First-principles data

## GeSe (germanium selenide) [R3̄m]
HSE06 results
computed smallest direct gap: 0.405 eV
measured: GeSe (orthorhombic layered, Pnma): smallest direct gap 1.21 eV (300 K, photoreflectance)

## CdZnI₄ [P222₁]
DD-RSH-CAM results
computed smallest direct gap: 4.540 eV

## SnRbP [R3m]
evGW0@PBEsol results
computed smallest direct gap: 1.139 eV

## CsNaOsO4 [I-4], -1.5% biaxial strain in the (100) plane, other dimensions held
HSE06 results
computed smallest direct gap: 2.654 eV

## MgCs₂H₄ [I4/mmm], [100] axis strained by +1.6%, remaining dimensions unchanged
HSE06 results
computed smallest direct gap: 4.155 eV
energy relative to the unstrained cell: 0.547 meV/atom
uniaxial stress, positive in tension: 0.543 GPa

## Mo₂ScInO₈ [P3̄m1], at the lattice parameters of InAlMo₂O₈
SCAN results
computed smallest direct gap: 2.533 eV

## BiLu₂SbO₆ [R3], biaxial ε∥ = +1%, (0001) plane
PBEsol results
computed smallest direct gap: 3.157 eV

## Ga₂Ru [Fddd], biaxial ε∥ = +1%, (100) plane
WC results
remark: doubtful: the gap is so narrow that the bands may be crossed or inverted
computed smallest direct gap: 1.046 eV

## SnBi₂CaO₆ [R3], uniaxial strain ∥ [112̄0]: +0.5%
r²SCAN+D3(BJ)-ATM results
computed smallest direct gap: 3.606 eV

## pyrochlore Sc2Si2O7 [Fd-3m], -2% biaxial strain in the (111) plane
PBEsol results
computed smallest direct gap: 3.932 eV

## ScBiOS2 [Ima2]
DSH results
computed smallest direct gap: 2.250 eV

## Li2TeIBr5 [Cm], -2% uniaxial strain along [100]
ωB97X results
computed smallest direct gap: 6.752 eV

## GaIn₃O₆ [Cmc2₁], under 12 GPa
LDA results
computed smallest direct gap: 0.997 eV

## TlBiS2 [R3m], on the lattice of TlBiSe2
HSE06 results
computed smallest direct gap: 1.583 eV
measured: unstrained TlBiS2 (R-3m): band gap 0.4 eV

## GaNbO4 [P21212]
GW (G₀W₀@r²SCAN) results
computed smallest direct gap: 3.763 eV

## Ag₂SiSeTe₂ [Cmc2₁]
HSE06 results
computed smallest direct gap: 1.426 eV